First-principles data

* pair of neutral Se and W atoms in vacuum, lowest electronic state found, classical scattering, repulsive part of the potential, W projectile on a stationary Se target, lab-frame energy: scalar-relativistic r2SCAN (remark: not checked against measurements) S$_{n}$(E = 333 eV) 670 eV Å², S$_{n}$(E = 998 eV) 1290 eV Å², S$_{n}$(E = 3328 eV) 2410 eV Å², S$_{n}$(E = 9984 eV) 4060 eV Å²
* monoclinic MoOF$_{4}$ (space group P2$_{1}$/c): rev-vdW-DF2 (remark: has imaginary modes) cell volume per atom 15.3 Å^3/atom [experiment: volume = 15.25 Å³/atom (diffraction)]
* a-In–Ga–Zn–O with cation ratio In:Ga:Zn = 2:1:1, O atom (bonded to 2 In and 1 Zn at 2.00 to 2.11 Å), non-defective cell, melt-quench realization 1: LAK on r2SCAN geometries (remark: such values missed their lab check; a learned potential made the glass; the sign means little, as η is near 1) oxygen-17 quadrupolar coupling C_Q -2.61 MHz
* monoclinic InGaZnO$_{4}$ (space group P2/m), nearest-neighbor $\mathrm{Al_{Ga}}$–$\mathrm{V_{Zn}}$ pair, Ga and Zn ordered in rows, charge -1, spin 1/2, about C1 symmetry, nucleus: Ga with 4 O at 1.83 to 1.89 Å, 2.39 Å from the atom with the most spin: PBEsol on HSE06 geometries (remark: this charge is never the stable one; the isotropic part lacks core polarization) A$_{iso}$(⁶⁹Ga) -34.4 MHz, dipolar hyperfine coupling T(⁶⁹Ga) (A∥ = A$_{iso}$ + 2T) 0.75 MHz
* gaseous RhCl(NH2), name: amidochlororhodium: binary-encounter-Bethe (BEB) theory on Hartree-Fock orbitals with an ωB97M-V threshold (remark: not checked against measurements; Hartree-Fock's electronic state may differ from DFT's; a ground state's spin is unsure) Maxwellian electron-impact ionization rate coefficient at T$_{e}$ = 2 eV 3.5e-16 m³/s, Maxwellian electron-impact ionization rate coefficient at T$_{e}$ = 3 eV 2.7e-15 m³/s, Maxwellian electron-impact ionization rate coefficient at T$_{e}$ = 5 eV 1.6e-14 m³/s, Maxwellian electron-impact ionization rate coefficient at T$_{e}$ = 10 eV 8e-14 m³/s
* β-Si3N4(10-10) with 4.5 NH2 and 4.5 NH per nm², reaction N-H* + HfCl4 → N-HfCl3* + HCl (first ligand exchange), 1.32 nm² cell: HSE06-D3(BJ)//r2SCAN+rVV10 (remark: r2SCAN+rVV10 missed its lab check on barriers) energy barrier measured from the adsorbed state 0.47 eV, relative energy of the transition state (zero = separated reactants) -1.87 eV, reverse activation energy from the adsorbed products 0.39 eV, overall kinetic barrier for reaction and desorption (largest cumulative climb between any state and a later one) 1.60 eV
* wurtzite-type Ga$_{0.75}$Sc$_{0.25}$N with lutetium substituted on 2.08% of the cation sites, zero external stress, single Ga$_{35}$Sc$_{12}$LuN$_{48}$ SQS cell, lowest-lying free (unconstrained) switching path found, 48-f.u. cell: PBEsol (remark: not checked against measurements) polarisation switching barrier 84.7 meV per formula unit
* F on O's site in a stack of amorphous SiO2 between Mo(110) electrodes with 1.8 more O per nm², 3.2 Å from the electrode's outer plane at interface 1, in the amorphous SiO2, at a site bonded to 2 Mo + 1 Si, 8.9×10¹³ per cm²: LAK (remark: one site in one model; the defect moves or rebonds away from this site; includes another atom's leaving its site) electrons donated by the defect to the electrode (Bader) -0.21, Bader charge of the F atom -0.90 e
* hydroxylated rutile SnO2(110), with 4.7 terminal OH and 4.7 bridging OH per nm², after adsorbing 4.7 HF per nm², 1.29 nm² surface cell: r2SCAN+rVV10 (remark: from a provisional projection; sensitive to the slab's thickness) mean ICOHP per F–Sn bond, added F with 1 Sn neighbours -5.15 eV, average covalent bond order ICOBI between F and Sn for newly added F bonded to 1 Sn 0.47
* short-circuited thin-film capacitor of (001)-oriented P4mm BaTiO$_{3}$ contacted by the SrO planes of two SrRuO$_{3}$(001) electrodes, ferroelectric thickness 13 cation layers, TiO$_{2}$ terminal planes, cubic perovskite SrRuO$_{3}$ contacts strained to match the film, ideally abrupt interfaces, one domain: HSE06 band edges on the r2SCAN+rVV10 line-up (remark: this method missed its lab check) φ$_{Bn}$ at the interface where P points from the electrode into the film 1.41 eV, φ$_{Bn}$ at the interface where P points from the film into the electrode 0.87 eV, hole barrier Φ$_{h}$ at the interface with negative bound polarization charge 1.89 eV, hole barrier height for polarization directed toward the interface 2.43 eV
* α-quartz SiO2 (space group P3221), interstitial Pt, charge -1, spin 1/2, about C1 symmetry: PBEsol on HSE06 geometries (remark: this charge is never the stable one) total spin population on the O atoms 0.42 electrons, total spin population on the Pt atoms 0.51 electrons, total spin population on the Si atoms 0.07 electrons
* bare NiAl(110), Si atom (bonded to H and N, and to 2 Ni of the surface) of intact adsorbed SiH3(NiPr2), coverage 1.08 per nm²: r2SCAN+rVV10 (remark: partly dissociated, with a bond stretched by over 18%) bonded Si–H distance 1.50 angstrom, bonded Si–N distance 1.75 angstrom, length of the shortest bond from silicon to surface nickel 2.28 angstrom, longest Si–Ni(surf) bond length 2.32 angstrom, Δz above the uppermost heavy atom of the adsorbate-free surface 1.9 angstrom
* wurtzite GaN (space group P6$_{3}$mc), nearest-neighbor $\mathrm{S_{N}}$–$\mathrm{N_{i}}$ pair, charge 0, Cs symmetry, local vibrational mode: the 3rd highest of 4, an asymmetric Ga-S-Ga stretch, in a phonon gap: HSE06 at r2SCAN's lattice (remark: its lab check passed, but had no case like this) harmonic vibrational frequency 522 cm-1
* reaction AlH2(acac)* → AlH(acac)* + H* on Al-terminated θ-CuAl2(001), acac: acetylacetonate: harmonic transition-state theory on optB88-vdW//rev-vdW-DF2 (remark: the same calculation in rev-vdW-DF2 missed its lab check on barriers) log10 of the fraction of gas-phase collisions with the surface that lead to reaction at 300 °C 0.0
* gaseous InBr, name: indium monobromide: r2SCAN-D4//ωB97X-D3(BJ) (remark: not checked against measurements) vertical ionization potential 9.18 eV, IP_ad 9.16 eV, vertical EA 0.53 eV, adiabatic electron affinity E$_{ea}$ 0.65 eV, anion vertical detachment energy 0.70 eV
* the reaction CH2CC* → CHCC* + H* on Al/Ir-terminated IrAl(110): harmonic transition-state theory on optB88-vdW//rev-vdW-DF2 (remark: the same calculation in rev-vdW-DF2 missed its lab check on barriers) log10 of the rate constant of the forward reaction in s⁻¹ at 200 °C 1.2, log10 of the rate constant of the forward reaction in s⁻¹ at 300 °C 3.3, log10 of the rate constant of the forward reaction in s⁻¹ at 400 °C 4.8, log10 of the backward rate constant in site⁻¹ s⁻¹ at 300 °C and unit coverages 6.7
* bare Mo(110), Cl atom (bonded to 3 Mo of the surface; one of 4 alike) of reacted WCl5 (split into ClW (on Mo) and 4 × Cl (on Mo)), coverage 0.89 per nm²: r2SCAN on r2SCAN+rVV10 geometries (remark: other products may be lower) ground-state q$_{Bader}$(Cl) -0.61 e, Cl Bader charge (core-hole state, incl. hole charge) -0.10 e, Bader electrons gained by the adsorbate upon core-hole creation (overestimates the charge transfer) 0.60
* clean (001)-oriented C54 TiSi$_{2}$ surface, C atom (bonded to 2 C and N; one of 2 alike) of intact adsorbed benzotriazole, θ = 0.64 nm⁻²: PBEsol ΔSCF on r2SCAN+rVV10 geometries (remark: not checked against measurements; the thin slab distorts; the surface is metastable, as it has a lower form) core-level C 1s binding-energy shift (relative to C bonded to N and 2 C in gaseous benzotriazole, 1.38, 1.40 and 1.41 Å from its heavy neighbours, after adding the adsorbate-free surface's work function) -1.68 eV
* gas-phase dissociative electron attachment e⁻ + SnMe3I → SnMe2I + CH3⁻: r2SCAN-D4//ωB97X-D3(BJ) (remark: not checked against measurements) thermodynamic threshold (T = 0 K) 2.72 eV
* cubic BAs (space group F-43m), $\mathrm{C_{As}}$, N$_{defect}$ = 1e20 cm^-3, charge state -1, free-carrier scattering omitted: r2SCAN + T-matrix and Boltzmann transport (remark: this method missed its lab check on dopants that give free carriers) mean phonon relaxation rate due to defect scattering at 1.5 THz 0.15 ns⁻¹, mean phonon relaxation rate due to defect scattering at 2 THz 0.45 ns⁻¹, mean phonon relaxation rate due to defect scattering at 3 THz 2.1 ns⁻¹, mean phonon relaxation rate due to defect scattering at 4 THz 8.5 ns⁻¹, mean phonon relaxation rate due to defect scattering at 6 THz 47 ns⁻¹, mean phonon relaxation rate due to defect scattering at 8 THz 67 ns⁻¹
* H-terminated Ge(100)-(2×1) (one H per dimer atom), ordered monolayer of the alkyne C6H10 (Ge-H* + R-C≡CH → Ge-CH=CHR*, R = butyl), 3.13 × 10¹⁴ molecules/cm², 1 per cell: rev-vdW-DF2 gauche defect count of the molecular tails 0 per cell, average number of bonds to the surface 1 per molecule, C–Ge adsorption bond length (C of the molecule, Ge of the surface) 1.96 angstrom
* single Mo atom on freestanding pristine monolayer 1H-NbS$_{2}$: r2SCAN+rVV10 on rev-vdW-DF2 geometries (remark: not checked against measurements; noisy, as this method makes the sheet falsely magnetic) permeation barrier across the sheet, referenced to the landing site 2.19 eV, E$_{b}$ for penetration through the sheet, from the most stable site 2.40 eV
* amorphous Al$_{2}$O$_{3}$ surface with an OH density of 7.2 nm⁻², reaction [C5H7O2]* + Mo(C6H6)2 → [C5H7O2]Mo(C6H6)* + C6H6 at a full inhibitor layer of acetylacetone (enol) (bound by Hacac + OH* → C5H7O2* + H2O; 3.6 per nm²), 1.11 nm² surface unit cell, gas-phase pressure of 10 Pa: transition-state theory on optB88-vdW//r2SCAN+rVV10 (remark: not checked against measurements; from a constrained structure, not a true saddle; one patch of a glass that a learned potential made; the slab has a lower form; the top may be a constrained point on the way into the layer; the true top may be higher; with estimated vibrations) Arrhenius activation energy at 250 °C, relative to the adsorbed state 1.69 eV, log10 k$_{fwd}$ (k$_{fwd}$ in s⁻¹, adsorbed reactant) at 250 °C -2.8
* formation of MoO$_{2}$(N(CH$_{3}$)$_{2}$)F and SiH$_{3}$F from MoO$_{2}$F$_{2}$ and SiH$_{3}$N(CH$_{3}$)$_{2}$ in the gas phase: ωB97M-V//ωB97X-D3(BJ) transmission coefficient κ (Eckart tunneling, highest TS, 100 °C) 1, transmission coefficient κ (Eckart tunneling, highest TS, 200 °C) 1, transmission coefficient κ (Eckart tunneling, highest TS, 300 °C) 1, transmission coefficient κ (Eckart tunneling, highest TS, 400 °C) 1